Calculated properties

According to DFT (PBEsol), tetragonal Na1 Sn2 (space group No. 139) has a volume of 26.9 Å³ per atom. In experiments on Na1 Sn2 (C2/m), the volume is 28.91 Å³/atom (150 K, diffraction).
At the r2SCAN meta-GGA level, rhombohedral Al1 O4 Sc1 Zn1 (space group No. 160) (-3.6% biaxial strain in the (0001) plane) shows a volume of 10.3 Å³ per atom.
At the DFT (PBEsol) level, B2 ScAg (space group Pm-3m) shows a volume of 19.4 Å³ per atom. When it is measured, the volume is 19.86 Å³/atom (diffraction).
At the GFN1-xTB (tight binding) level, fluorite-type CoSi2 (space group Fm-3m) (+0.5% biaxial strain in the (001) plane) shows a volume of 13.7 Å³ per atom. When unstrained CoSi2 (Fm-3m) is measured, the volume is 12.87 Å³/atom (diffraction).
According to MACE-MPA-0 (machine-learned potential), cubic Ag3 Fe1 (space group No. 225) has a volume of 16.8 Å³ per atom.
At the MACE-MPA-0 (machine-learned potential) level, rhombohedral Cu3 S3 Sc1 (space group No. 148) shows a volume of 16.6 Å³ per atom.
According to MACE-MPA-0 (machine-learned potential), YScGaN3 (space group I4mm) has a volume of 12.8 Å³ per atom.
At the PET-OMat-S (machine-learned potential) level, rhombohedral C1 Si6 (space group No. 160) (-1.5% uniaxial strain along [11-20]) shows a volume of 17.2 Å³ per atom.